DFT results

anti-rutile Ti2N by r2SCAN => volume 12.3 Å³/atom; vs lab value: volume 12.37 Å³/atom (diffraction)